Calculated properties

- WRhPtPd (space group P4mm): PBEsol volume 15 Å³ per atom
- Hf5S2Se6Te2 (space group P3m1), +2.4% biaxial strain in the (0001) plane: rev-vdW-DF2 volume 26 Å³ per atom
- wurtzite-derived Mg₂PN₃, -2.4% (100) biaxial strain: PBEsol hole mass (harmonic mean over directions) 1.133 m_e, energy relative to the unstrained cell 11.03 meV/atom, mean in-plane stress, positive in tension -6.647 GPa
- C₁₄H₆Br₂O₂ (space group P1̄, no. 2), under an applied pressure of 4 GPa: r2SCAN+D3(BJ) (remark: doubtful) hole mass (harmonic mean over directions) 4.680 m_e
- ThCr2Si2-type LaCo2Si2 (space group I4/mmm): HSE06 density of states within about 0.4 eV of the Fermi level 0.289 states/eV per atom
- TiRuNi2Ge2 (space group P4mm): LDA+SOC density of states within about 0.2 eV of the Fermi level 1.095 states/eV per atom
- ScInSe₂ (space group R3m, no. 160): vdW-DF (remark: doubtful: it includes the strain energy of another functional's geometry) formation energy -1.3 eV per atom
- BaEu₂Cu₆Al₃ (space group C2/m, no. 12), +3.6% (010) biaxial strain: r²SCAN density of states within about 0.4 eV of the Fermi level 1.277 states/eV per atom, spin polarisation near the Fermi level 63.58 %, largest spin moment on one atom 6.547 μB
- TaGe2 (space group Pnma): SOGGA calculated band gap 0.0 eV [experiment: TaGe2 (phase not stated): band gap = 0 eV (metallic, no gap)]
- C₂H₆N₁₀S₂ (space group P1̄, no. 2), under an applied pressure of 4.5 GPa: PBEsol+D3(BJ) calculated smallest direct gap 1.687 eV
- Fe₅Sn₂Si (space group Cmmm, no. 65): BEEF-vdW (remark: not the ground state; doubtful: it includes the strain energy of another functional's geometry) formation energy 0.2 eV per atom
- Rb₂K₂MgBi₂ (space group R3̄m, no. 166): GAM formation energy -0.1 eV per atom
- CsOsBr6 (space group R-3m), at 1 GPa: PBEsol volume 33 Å³ per atom
- YScN2 (space group C2/m), -1.5% uniaxial strain along [010]: r²SCAN longest distance from Y to its first shell of neighbours 2.426 Å, mean transverse strain 0.295 %
- Zr₂TaTe₆ (space group C2/m, no. 12), +1.5% shear, axes [100] and [010]: LDA density of states within about 0.2 eV of the Fermi level 0.480 states/eV per atom
- Cd₄MgIn₃ (space group R3̄m, no. 166): PBEsol volume 23 Å³ per atom
- Bi₂SO₅ (space group P1, no. 1), under an applied pressure of 7.5 GPa: r²SCAN volume 13 Å³ per atom
- Al₅Ga₂P₆As (space group R3m, no. 160): SevenNet-l3i5 (machine-learned potential) formation energy -0.6 eV per atom
- Pt₇Ni₅ (space group Pmm2, no. 25), +2% (010) biaxial strain: r²SCAN net magnetic moment 0.5 μB per atom
- ordered AlTa₀.₅Nb₀.₅O₄ (space group Pnc2, no. 30), under an applied pressure of 12 GPa: r²SCAN hole mass (harmonic mean over directions) 1.452 m_e
- chalcopyrite CdSiAs₂ (space group I4̄2d, no. 122), +2% strain along the [001] axis, no transverse cell relaxation: HSE06 calculated smallest direct gap 1.362 eV, hole mass (harmonic mean over directions) 0.177 m_e, energy relative to the unstrained cell 2.389 meV/atom, uniaxial stress, positive in tension 1.789 GPa [experiment: unstrained CdSiAs2 (I-42d): band gap = 1.55 eV]
- TiVPd₁₀ (space group C2/m, no. 12): PET-OMat-S (machine-learned potential) formation energy -0.4 eV per atom
- C8H6N2O2Se4 (space group P-1): r2SCAN+D3(BJ) density 2.763 g/cm³, mean distance to the nearest neighbour 1.320 Å, lattice constant a 4.691 Å, lattice constant b 6.007 Å, lattice constant c 10.58 Å, mean distance from the Se site to its first shell of neighbours 1.853 Å
- Ta₂Mo₅ (space group I4/mmm, no. 139): PBEsol volume 16 Å³ per atom